Computed values

compound & space group & system & experiment & method & remark & result \\
\hline
Y3Sc2InN6 & C2/m & +3.6% uniaxial strain along [010] & - & DFT (r2SCAN) & without LO-TO splitting & highest optical phonon frequency at Γ 615 cm-1 \\
orthorhombic LaEuPd6Au4 & #71 & - & - & DFT (r2SCAN) & - & vL (polycrystal) 3.973 km s⁻¹; aggregate shear-wave velocity VS 2.012 km s⁻¹; ΘD (elastic) 249.9 K \\
trigonal CGe8Si3 & #156 & - & - & HSEsol & - & electronic DOS in a window of about ±0.4 eV centered on the Fermi energy 0.057 states/eV per atom \\
C49 ZrSi2 & - & - & volume 16.71 Å³/atom (diffraction) & DFT (LDA) & - & mean atomic volume 16.0 Å³ per atom \\
tetragonal TaRu3Ga2 & #123 & - & - & DFT (r2SCAN) & without LO-TO splitting & highest optical phonon frequency at Γ 259 cm-1 \\
orthorhombic V2Co & #69 & - & - & DFT-PBEsol & without LO-TO splitting & highest optical phonon frequency at Γ 282 cm-1 \\
Sc2InAlN4 & R-3m & +1.5% biaxial strain in the (0001) plane & - & DD-r²SCANH & - & computed direct band gap 3.485 eV \\
tetragonal BaFeRhP2 & #119 & - & - & DFT-PBEsol & - & mean atomic volume 18.3 Å³ per atom \\
orthorhombic BaCuZn2Ga & #44 & - & - & DFT-PBEsol & - & mean atomic volume 20.4 Å³ per atom \\
Sc2AlN3 & Immm & at 10 GPa & - & DFT (r2SCAN) & - & lowest q = 0 optical phonon frequency ν_opt (minus sign if imaginary) 143.7 cm-1; mean κ_lat (T = 300 K) 18.45 W/m·K; average lattice thermal conductivity of the isotopically pure crystal at 300 K 18.45 W/m·K \\
tetragonal ZrRuCoSi2 & #119 & - & - & SevenNet-0 (machine-learned potential) & - & lowest q = 0 optical phonon frequency ν_opt (minus sign if imaginary) 122.8 cm-1 \\
tetragonal AgCuZnTiSe4 & #82 & - & - & DFT (r2SCAN) & - & harmonic average of the effective mass of holes over crystal directions 0.949 m₀ \\
MgCaTe2 & P4/mmm & - & - & PBEsol+D3(BJ) & - & mean atomic volume 27.4 Å³ per atom \\
monoclinic AuAsO2 & #11 & - & - & DFT-PBEsol & without LO-TO splitting & highest optical phonon frequency at Γ 637 cm-1 \\
rhombohedral Hf3Si4C7 & #160 & - & - & HSE12s+SOC & - & average electron effective mass 0.69 m₀ \\
trigonal Al3BN2As2 & #156 & - & - & hybrid DFT (HSE06) & - & bulk modulus K 131 GPa \\
orthorhombic Ga3AlAs2Sb2 & #25 & - & - & DFT (LDA) & - & lowest q = 0 optical phonon frequency ν_opt (minus sign if imaginary) 46.50 cm-1 \\
Co2HfGe2 & I4/mmm & - & - & hybrid DFT (HSE06) & - & electronic DOS in a window of about ±0.4 eV centered on the Fermi energy 0.329 states/eV per atom; highest zone-center phonon frequency of the computed cell 352.7 cm-1 \\
hexagonal GeSe & - & - & - & DFT (LDA) & - & lowest q = 0 optical phonon frequency ν_opt (minus sign if imaginary) 22.74 cm-1 \\
ZrTiZn4 & Pmmm & - & - & DFT-PBEsol & - & mean atomic volume 15.6 Å³ per atom \\
tetragonal Ti2Cu3Ga & #123 & - & - & DFT-PBEsol & - & elastic constant C33 166.8 GPa; elastic constant C44 53.18 GPa; largest on-site spin moment 0.266 μB; νH 0.403 \\
InGa5As6 & P31m & -3% uniaxial strain along [11-20] & - & MACE-MPA-0 (machine-learned potential) & without LO-TO splitting & highest optical phonon frequency at Γ 254 cm-1 \\
orthorhombic Pt2Pd2Mg & #71 & lattice fixed to that of Pt2Pd2Zn & - & DFT-PBEsol & without LO-TO splitting & highest optical phonon frequency at Γ 309 cm-1 \\
ZrNBr & R-3m & - & - & LDA (VWN) & - & computed band gap 1.39 eV \\